crystal  symmetry  system  experimental value  method  result
hexagonal Kr  P6₃/mmc, hexagonal  -  Kr (Fm-3m): band gap = 11.6 eV (exciton series limit in absorption and reflection)  DFT (LDA)  calculated minimum direct band gap 6.839 eV
orthorhombic gallium aluminum nitride (GaAl₃N₄)  Amm2, orthorhombic  +2% uniaxial strain along [100]  GaAl3N4 (alloy, P63mc): band gap = 5.2 eV (film, doped, 295 K, photoluminescence)  DD-RSH-CAM  calculated minimum direct band gap 5.217 eV
rhombohedral Li₂LuO₆I  R3̄, rhombohedral  at 8 GPa  -  HSEsol  calculated minimum direct band gap 5.378 eV
orthorhombic AlBNP  Pmc2₁, orthorhombic  +3% biaxial strain in the (001) plane  -  DFT-HSE06  calculated minimum direct band gap 1.367 eV
Ga2BiSbO8  Immm  on the lattice of Al2BiSbO8  -  DFT-HSE06  calculated minimum direct band gap 2.317 eV
InGa3AlSb5  R3m  -  -  HISS  calculated minimum direct band gap 0.859 eV; hole eff. mass (directional harmonic avg.) 0.143 m_e
monoclinic La₄N₂S₃  C2/c, monoclinic  +3% uniaxial strain along [010]  -  DFT-PBEsol  calculated minimum direct band gap 1.694 eV
Ba3CaSe4  P4/mmm  -1.5% uniaxial strain along [110]  -  RS-DDH  calculated minimum direct band gap 3.123 eV